First-principles data

Within PET-MAD-S 1.6 (machine-learned potential), CdInAlO4 [Imma] (remark: without LO-TO splitting) is found to have a highest Γ-point phonon frequency of 672 cm-1. BaSrCuAg [F-43m] was studied in PET-OMat-S (machine-learned potential) (remark: without LO-TO splitting), where its highest Γ-point phonon frequency equals 103 cm-1. Within r2SCAN meta-GGA, Mg2CdZnO4 [Cm] (under biaxial strain of +0.5% in the (001) plane) (remark: without LO-TO splitting) is found to have a highest Γ-point phonon frequency of 566 cm-1. InAlTe3 [P21/m] was studied in MACE-MPA-0+D3(BJ) (machine-learned potential) (remark: without LO-TO splitting), where its highest Γ-point phonon frequency equals 354 cm-1. Within r2SCAN meta-GGA, PbB2SnO6 [R-3] (remark: without LO-TO splitting) is found to have a highest Γ-point phonon frequency of 1233 cm-1. Cs2KCuF6 double perovskite (under biaxial strain of -2.4% in the (111) plane) was studied in r2SCAN meta-GGA (remark: without LO-TO splitting), where its highest Γ-point phonon frequency equals 501 cm-1. Zr4C2TeSe [P-6m2] was studied in MACE-MPA-0 (machine-learned potential) (remark: without LO-TO splitting), where its highest Γ-point phonon frequency equals 440 cm-1. Within PET-OMAD-S (machine-learned potential), In2SbTe [P4/mmm] (remark: without LO-TO splitting) is found to have a highest Γ-point phonon frequency of 132 cm-1. Sr3Mg2Cu2As4 [P-3m1] was studied in r2SCAN meta-GGA (remark: without LO-TO splitting), where its highest Γ-point phonon frequency equals 290 cm-1. Within PET-OMAD-S (machine-learned potential), FeB [P-6m2] (remark: without LO-TO splitting) is found to have a highest Γ-point phonon frequency of 652 cm-1. Within DFT (PBEsol), Mg2Be3STe4 [R3m] (remark: without LO-TO splitting) is found to have a highest Γ-point phonon frequency of 589 cm-1. Within PET-MAD-S 1.6+D3(BJ) (machine-learned potential), BaMgS2O8 [R-3] (remark: without LO-TO splitting) is found to have a highest Γ-point phonon frequency of 1160 cm-1. Within r2SCAN meta-GGA, Ga2Al2N3As [P3m1] (under biaxial strain of +2% in the (0001) plane) (remark: without LO-TO splitting) is found to have a highest Γ-point phonon frequency of 714 cm-1. Within PET-MAD-S 1.6 (machine-learned potential), RbC2N2Br [C2/m] (remark: without LO-TO splitting) is found to have a highest Γ-point phonon frequency of 2181 cm-1. 2H-WSe2 [P63/mmc] (+3% biaxial strain in the (0001) plane) was studied in r²SCAN+rVV10 (remark: without LO-TO splitting), where its highest Γ-point phonon frequency equals 300 cm-1. In the lab, unstrained WSe2 (P63/mmc) shows a highest zone-centre phonon of 310 cm⁻¹ (resonant Raman scattering). Within r2SCAN meta-GGA, ZnN6 [C2] (+1% uniaxial strain along [100]) (remark: without LO-TO splitting) is found to have a highest Γ-point phonon frequency of 2234 cm-1.